* LaSn2 in Cmmm, r²SCAN geometry, a < c < b setting: LAK + Boltzmann transport with a constant relaxation time (remark: the same calculation in r2SCAN missed its lab check on Hall coefficients for a constant mean free path) ordinary weak-field Hall coefficient at 295 K (negative if electron-like) (field along a) 6.18 ×10⁻¹⁰ m³/C, ordinary weak-field Hall coefficient at 295 K (negative if electron-like) (field along b) -4.43 ×10⁻¹⁰ m³/C, ordinary weak-field Hall coefficient at 295 K (negative if electron-like) (field along c) 2.80 ×10⁻¹⁰ m³/C, ordinary weak-field Hall coefficient at 295 K (negative if electron-like) (averaged over directions) 1.52 ×10⁻¹⁰ m³/C
* grain boundary diffusion of Ni along the Σ5 (310)[001] symmetric tilt grain boundary in fcc Cu: RPBE (remark: the same calculation in r2SCAN missed its lab check) activation energy including any defect formation (along [001]) 0.67 eV, activation energy including any defect formation (along [1-30]) 1.05 eV, activation energy in the easiest direction minus the bulk's -1.30 eV, activation energy in the easiest direction minus the bulk's, plus the segregation energy -1.31 eV
* the reaction CH3C(C)CH2* → CH2CC* + CH3* on Mo/N-terminated β-Mo2N(001): harmonic transition-state theory on RPBE//rev-vdW-DF2 log10 of the forward rate constant in s⁻¹ (200 °C) 2.2, log10 of the forward rate constant in s⁻¹ (300 °C) 4.2, log10 of the forward rate constant in s⁻¹ (400 °C) 5.5
* Cl on S's site in free-standing monolayer WS2 (2H) under 2% biaxial compression: HSE06 (remark: such sites, shapes and spins missed their lab check) net spin moment (charge +1) 0.0 μB, distance from the Cl atom to its nearest neighbour, W (charge +1) 2.44 Å, Bader charge of the Cl atom (charge +1) -0.52 e, net spin moment (charge 0) 1 μB, distance from the Cl atom to its nearest neighbour, W (charge 0) 2.48 Å, Bader charge of the Cl atom (charge 0) -0.55 e
* Ni(iPr-dad)2 adsorbed on Si-terminated NiSi2(111), iPr-dad: 1,4-diisopropyl-1,4-diazabutadiene: r²SCAN+rVV10//rev-vdW-DF2 (remark: the same calculation in rev-vdW-DF2 missed its lab check on binding energies) harmonic free energy of adsorption at 10 Pa (200 °C) 0.10 eV, harmonic free energy of adsorption at 10 Pa (300 °C) 0.40 eV, harmonic free energy of adsorption at 10 Pa (400 °C) 0.70 eV
* wurtzite-structure AlN containing 8.33 at.% calcium and 8.33 at.% titanium relative to total cations, (0001) layer biaxially strained by -1%, one Al40Ca4Ti4N48 quasirandom cell, no configurational averaging: r²SCAN+rVV10 volume per cation site 21.71 Å³, c/a ratio 1.607, mean internal parameter u 0.3821, mean in-plane stress (positive if tensile) -4.0 GPa
* amorphous In-Ga-Zn-O (In:Ga:Zn = 1:3:2), O atom (bonded to 1 In and 2 Ga; to 2 Ga without the defect; 2.57 Å from the defect) at an O vacancy holding one H (charge -1; as H on metal; the missing O was bonded to 2 In and 1 Ga; nearest metals In at 1.4 Å, In at 1.8 Å, Ga at 2.3 Å, Zn at 3.4 Å and Zn at 3.4 Å): r²SCAN (remark: such values missed their lab check; a learned potential made the glass; metals trap two of the electrons, and in HSE06 such forms are almost never as stable as charge +1) quadrupole coupling C_Q of ¹⁷O 4.27 MHz, field-gradient asymmetry η 0.39
* fluorinated ZnO(10-10) in the wurtzite structure, 11.9×10¹⁴ F/cm², reaction Zn* + 2 F* + Al(CH3)3(g) → Zn vacancy + ZnF(CH3)(g) + AlF(CH3)2(g) at a top Zn atom (originally bonded to 4 F and 1 O), in-plane supercell area: 1.34 nm2: RPBE//r²SCAN+rVV10 (remark: r2SCAN+rVV10 missed its lab check on which materials etch; the surface is metastable, as it has a lower form) overall reaction energy per atom removed -0.08 eV
* sphalerite-type Al0.75Sc0.25N with 6.25% Zn occupancy of the cation sites and a compensating vacancy fraction of 2.08% on the N sites, fully relaxed, single Al33Sc12Zn3N47 SQS: PBEsol (remark: not checked against measurements) lattice constant a 4.502 Å
* Σ3 (111)[1-10] symmetric tilt grain boundary of CsCl-structured RuAl with substitutional Mn on Al sites, solute concentration per unit boundary area: 3.24 nm⁻²: r²SCAN + Landauer transport (remark: this method missed its lab check on pure metals' clean boundaries; the solute hardly binds there; the solute's site lies off the boundary plane; what a magnetic solute adds depends strongly on the functional; may not be converged) specific resistance added to the clean boundary's 0.21 fΩ m², specific resistance 1.71 fΩ m², mean electron reflection probability 70.4 %, Landauer conductance per area 0.4113 ×10¹⁵ S/m²
* adsorbate-free amorphous HfO2, ligand transfer O* + Hacnac → O-H* + acnac* (acnac = 4-iminopent-2-en-2-olate), which hands acnac to a top Hf atom (originally bonded to 5 O), in-plane supercell area: 1.19 nm2: HSE06-D3(BJ)//r²SCAN+rVV10 (remark: not checked against measurements; one patch of a glass that a learned potential made) activation barrier (from the adsorbed state) 0.38 eV, transition-state energy (relative to the separated reactants) -2.15 eV, reverse barrier 0.05 eV
* CH2N on the (0001) surface of ruthenium: rev-vdW-DF2 (remark: this method missed its lab check) formation energy (against CH4(g), NH3(g) and H2(g)) 0.42 eV
* amorphous In-Ga-Zn-O (In:Ga:Zn = 3:1:1), O atom (neighbours Zn at 1.85 Å (which has 4 O), In at 2.09 Å (5 O), In at 2.19 Å (4 O), Zn at 2.42 Å (4 O); 2.55 Å from the defect) at an O vacancy holding one H (charge +1; as H on metal; the missing O was bonded to 2 In and 1 Zn; nearest metals In at 1.9 Å, In at 2.2 Å, Zn at 3.0 Å, Ga at 3.2 Å and In at 3.7 Å): r²SCAN ΔSCF (remark: not checked against measurements; a learned potential made the glass; includes a lasting rearrangement of the glass; without the cell's charged background, about 0.2 eV higher per unit of positive charge) core-level O 1s binding-energy shift (relative to its element's mean in the defect-free film) 0.24 eV
* Cu2Sb in P4/nmm: r²SCAN lattice constant a 4.003 Å, lattice constant c 6.046 Å; vs observed: a = 4.001, c = 6.103 Å (295 K, powder XRD)
* β-Si3N4 in P63/m, vacancy of N next to a vacancy of Si, on the N site with 3 Si neighbours at a mean 1.73 Å, net spin 2 μB at charge +1 and 1 μB at charge 0: HSE06 mass-weighted displacement ΔQ between the charge states (+1/0) 1.45 amu^½ Å, largest displacement of an atom between the charge states (+1/0) 0.25 Å
* one indium adatom on unsupported graphene with a 555–777 reconstructed divacancy: HSE06+rVV10 on r²SCAN+rVV10 geometries (remark: not checked against measurements) barrier to pass through the sheet from where it lands 7.33 eV
* Si(111), with one H on each top Si atom, etch step (*Si)3SiH + H2O(g) → (*Si)3Si(OH) + H2(g) (H2O replacing H), 1.15 nm² cell: HSE06-D3(BJ)//r²SCAN+rVV10 (remark: r2SCAN+rVV10 missed its lab check on barriers) activation barrier (from the adsorbed state) 1.60 eV, transition-state energy (relative to the separated reactants) 1.47 eV, reverse barrier (from the adsorbed products) 2.00 eV, overall barrier (largest rise from any state to a later one, desorption included) 1.60 eV
* gas-phase dissociative electron attachment e⁻ + Ti(C5Me5)(OMe)3 → Ti(OMe)3⁻ + C5Me5: r²SCAN-D4//ωB97X-D3(BJ) (remark: not checked against measurements) thermochemical threshold energy at 0 K 3.01 eV
* gas-phase reaction ScBr3 + H2O → ScBr2(OH) + HBr: transition-state theory on CCSD(T)//PBE0-D3(BJ) (remark: not checked against measurements; the saddle lies below the separated products; the reactants first form a complex; the barrier from the reactants' complex may be much higher) log10 of the rate per molecule in s⁻¹ under 100 Pa of the co-reactant (200 °C) 5.0, log10 of the rate per molecule in s⁻¹ under 100 Pa of the co-reactant (300 °C) 5.5, log10 of the rate per molecule in s⁻¹ under 100 Pa of the co-reactant (400 °C) 5.8
* amorphous In-Zn-O with In:Zn = 2:1, O atom (bonded to 1 In and 2 Zn at 1.94 to 2.10 Å), defect-free, melt-quenched sample 1: r²SCAN with semicore states (remark: such values missed their lab check; a learned potential made the glass) quadrupole coupling C_Q of ¹⁷O 4.26 MHz
* cubic diamond (C), H interstitial neighboring a vacancy, charge -1, spin 1, about C3v symmetry, nucleus: C with 4 C at 1.50 to 1.55 Å, 1.5 Å from the atom with the most spin, mean of 6 alike: HSE06 isotropic ¹³C hyperfine coupling a -6.55 MHz, axial ¹³C hyperfine coupling b (A∥ = a + 2b) 1.07 MHz, net spin on the atom (in its Voronoi cell) 0.004 electrons, net s spin on the atom (in its PAW sphere) -0.002 electrons, net p spin on the atom (in its PAW sphere) -0.007 electrons
* one Zn atom filling a monovacancy 4.4 Å beneath the Mo(110) surface: rev-vdW-DF2 (remark: this method missed its lab check on pure metals) substitution energy (Zn taken from solid Zn, Mo returned to solid Mo) 0.52 eV
* α-cristobalite SiO2(101) surface with 4.9 single silanols/nm², etch step (*O)SiF3 + HCl(g) → *OH + SiClF3(g) (HCl breaking the last Si-O back bond), lateral cell size: 1.63 nm²: transition-state theory on HSE06-D3(BJ)//r²SCAN+rVV10 (remark: r2SCAN+rVV10 missed its lab check on barriers) log10 of the rate of crossing the barrier in s⁻¹ (from the gas at 1 Torr, per free site, 25 °C) -13.0, log10 of the rate of crossing the barrier in s⁻¹ (from the gas at 1 Torr, per free site, 250 °C) -6.6, log10 of the rate of crossing the barrier in s⁻¹ (from the gas at 1 Torr, per free site, 600 °C) -3.1, log10 of the rate constant of crossing the barrier in s⁻¹ (from the adsorbed state, 25 °C) -9.5, log10 of the rate constant of crossing the barrier in s⁻¹ (from the adsorbed state, 250 °C) -0.4, log10 of the rate constant of crossing the barrier in s⁻¹ (from the adsorbed state, 600 °C) 4.4
* formation of Ta(SiBrCl2)Br4 from TaBr5 and SiCl2 via gas-phase insertion: PBE0-D3(BJ)//ωB97X-D3(BJ) (remark: the same calculation in ωB97M-V missed its lab check on transition metals' reaction enthalpies; the bond is only partly broken in the product) reaction enthalpy at 298 K -135.2 kJ/mol